{"compound": "LaTaN2O", "space_group": "Fmmm", "method": "vdW-DF-C09", "calculated energy gap [eV]": 0.57, "measured": "LaTaN2O (alloy, C2/m): band gap = 1.9 eV (optical measurement)"}
{"compound": "Ca2ZnSn2", "space_group": "C2/m", "method": "r2SCAN meta-GGA", "density of states N(E) averaged over approximately EF ± 0.2 eV [states/eV per atom]": 0.227}
{"compound": "Cu2AuAl", "space_group": "P4/mmm", "method": "r2SCAN meta-GGA", "calculated energy gap [eV]": 0.00}
{"compound": "Pt3Ni2Al", "space_group": "Cmmm", "method": "DFT (PBEsol)", "ΔHf [eV atom⁻¹]": -0.45}
{"compound": "TiNbSb", "space_group": "I4mm", "method": "HSE06 hybrid DFT", "B0 [GPa]": 156}
{"compound": "delafossite copper aluminum dioxide", "space_group": "R-3m", "system": "uniaxial strain ε = +3% along [1-100]", "method": "HSE06 hybrid DFT", "remark": "doubtful: the result may have an error that comes from the set-up or the analysis", "calculated energy gap [eV]": 3.43}
{"compound": "Si5CSn4", "space_group": "R3m", "system": "(11-20) in-plane biaxial strain of -1%", "method": "optPBE-vdW", "calculated energy gap [eV]": 0.00}
{"compound": "LaInH6", "space_group": "R-3m", "method": "MACE-MPA-0 (machine-learned potential)", "remark": "doubtful: the cell is unstable against strain in DFT", "G_VRH [GPa]": 27.81, "Hill Young's modulus EH [GPa]": 71.78, "elastic tensor component C11 [GPa]": 115.5, "elastic tensor component C12 [GPa]": 33.43, "elastic tensor component C13 [GPa]": 31.10, "elastic tensor component C33 [GPa]": 94.60}
{"compound": "Sb2InSn", "space_group": "P4/mmm", "system": "(001) in-plane biaxial strain of -1%", "method": "r2SCAN+D3(BJ)", "average volume per atom [Å^3/atom]": 27.5}
{"compound": "MnWCr10", "space_group": "P-1", "method": "PET-OMat-S (machine-learned potential)", "remark": "without LO-TO splitting", "maximum zone-center phonon frequency (no LO-TO splitting) [1/cm]": 340}
{"compound": "CaNiO2", "space_group": "P4/mmm", "system": "under 8 GPa", "method": "r2SCAN-L", "remark": "doubtful", "average Fermi velocity [10⁵ m/s]": 2.218, "spin polarisation near the Fermi level [%]": -44.47, "maximum local spin moment [μ_B]": 0.157}
{"compound": "CaOsPtSi2", "space_group": "I-4m2", "method": "r2SCAN+rVV10", "ΔHf [eV atom⁻¹]": -0.84}
{"compound": "In2Ga2B4AsP7", "space_group": "P1", "system": "P1 chemical order, 25% hetero-pairs", "method": "HSE06 hybrid DFT", "calculated minimum direct energy gap [eV]": 0.852, "total energy with respect to the P1 configuration with 32% unlike-atom pairs [meV/atom]": 23.64}
{"compound": "CuCo2Ni", "space_group": "I-4m2", "method": "DFT (PBEsol)", "volumetric mass density [g/cm³]": 9.396, "average distance from each atom to its closest neighbor [angstrom]": 2.460, "unit-cell parameter a [angstrom]": 3.508, "c [angstrom]": 6.897, "average distance from the Cu site to its 12 nearest neighbors [angstrom]": 2.467}
{"compound": "RbKBa2P2", "space_group": "P-4m2", "method": "r2SCAN meta-GGA", "elastic tensor component C33 [GPa]": 46.96, "elastic tensor component C44 [GPa]": 7.99, "Hill-averaged Poisson ratio": 0.311, "aggregate compressional wave velocity VP [km s⁻¹]": 3.442, "transverse elastic wave velocity in the polycrystal [km s⁻¹]": 1.803, "θD from elastic constants [K]": 178.2}
{"compound": "ScSeCl7", "space_group": "P1", "system": "keeping the AlSeCl7 lattice", "method": "r2SCAN+D3(BJ)", "remark": "doubtful", "average electron effective mass [m_e]": 3.11}